Computed values

HSE run on Na2LiO3 (space group Cm) finished: calculated band gap = 3.61 eV
GW (G0W0 from r2SCAN) run on ordered NaIn0.5Ga0.5H2 (space group Amm2), uniaxially strained by +2.4% along [001] finished: calculated band gap = 1.93 eV
HSE run on zircon-type ZrSiO4, (110) plane strained biaxially by -1% finished: calculated band gap = 6.50 eV [lab value: unstrained ZrSiO4 (I41/amd): band gap 7.1 eV (estimate from synchrotron-excited luminescence spectra)]
AM05+SOC run on hafnium monosulfide (HfS) (space group P63/mmc) finished: calculated band gap = 0.00 eV
HSE run on BaCu2Si (space group P63/mmc) finished: calculated band gap = 0.00 eV
SCAN+rVV10 run on ordered In0.75Ga0.25P0.5As0.5 (space group Cm) finished: calculated band gap = 0.50 eV
DSH run on rhombohedral perovskite potassium metaniobate finished: calculated band gap = 4.66 eV
HSE run on GaAl2P2As (space group P3m1), (0001) plane strained biaxially by +1.5% finished: calculated band gap = 2.14 eV